DFT results

Crystal & Symmetry & Method & Remark & Result & experiment \\
\hline
MnGa2Ge & P42/mnm & DFT (PBE) & - & unit cell dimension a 6.166 angstrom; unit-cell parameter c 6.971 angstrom & - \\
BiSbSe$_{2}$Te & P2/m & rev-vdW-DF2 & - & volume per atom 30 A^3/atom & - \\
monoclinic CdH$_{2}$O$_{2}$ & - & HSE06@PBE & - & theoretical E$_{g}$ 3.3 eV & CdH2O2 (P-3m1): band gap = 4.45 eV (nanostructure, 40 nm, optical absorption) \\
MoNbSe$_{3}$Te & P3m1 & rSCAN & doubtful: it includes the strain energy of another functional's geometry & formation energy per atom -0.7 eV/atom & - \\